DFT results

* NbTaC (P3m1), under biaxial strain of +4.5% in the (10-10) plane: RPBE volume 15 Å³ per atom
* VTaN<sub>2</sub> (P-6m2), under biaxial strain of -2% in the (0001) plane: r²SCAN volume 9 Å³ per atom
* WPN<sub>3</sub> (Amm2), under biaxial strain of -1% in the (010) plane: PET-OMAD-S (machine-learned potential) volume 13 Å³ per atom
* ordered Hf<sub>0.25</sub>Ti<sub>0.75</sub>N (Cmmm), under biaxial strain of +2% in the (001) plane: PET-OMAD-S (machine-learned potential) volume 10 Å³ per atom
* Y<sub>2</sub>ScBiO<sub>6</sub> (R3, No. 146): GGA-PBEsol volume 14 Å³ per atom
* BiIn (F-43m): GGA-PBE volume 40 Å³ per atom [experiment: BiIn (P4/nmm): volume = 29.88 Å³/atom (diffraction)]
* TaTi<sub>3</sub>Si<sub>4</sub> (Pmmm), [001] axis strained uniaxially by -2.4%: MACE-MPA-0 (machine-learned potential) volume 15 Å³ per atom
* simple cubic Si, under biaxial strain of -2% in the (111) plane: GFN1-xTB (tight binding) volume 17 Å³ per atom [experiment: unstrained Si (Fd-3m): volume = 20.02 Å³/atom (diffraction)]
* CuGaBr4 (C2/m): PBE+D3(BJ) volume 25 Å³ per atom
* spinel CdIn2O4 (Fd-3m), +1.5% uniaxial strain along [110]: WC volume 14 Å³ per atom [experiment: unstrained CdIn2O4 (Fd-3m): volume = 13.75 Å³/atom (diffraction)]
* ordered Mg<sub>0.5</sub>Zn<sub>0.5</sub>F<sub>2</sub> (I4<sub>1</sub>/amd), P = 2.5 GPa: GGA-PBE volume 10 Å³ per atom
* monoclinic Cr<sub>3</sub>Se<sub>4</sub> (C2/m): MACE-MPA-0 (machine-learned potential) volume 20 Å³ per atom
* ordered PbS<sub>0.5</sub>Se<sub>0.5</sub> (Amm2): rev-vdW-DF2 volume 27 Å³ per atom
* TiMoRe2 (Fm-3m): revPBE volume 15 Å³ per atom
* ordered AlP<sub>0.5</sub>As<sub>0.5</sub> (P3m1): LDA volume 21 Å³ per atom
* Al<sub>2</sub>YLuO<sub>6</sub> (P4/mmm), P = 8 GPa: GGA-PBE volume 10 Å³ per atom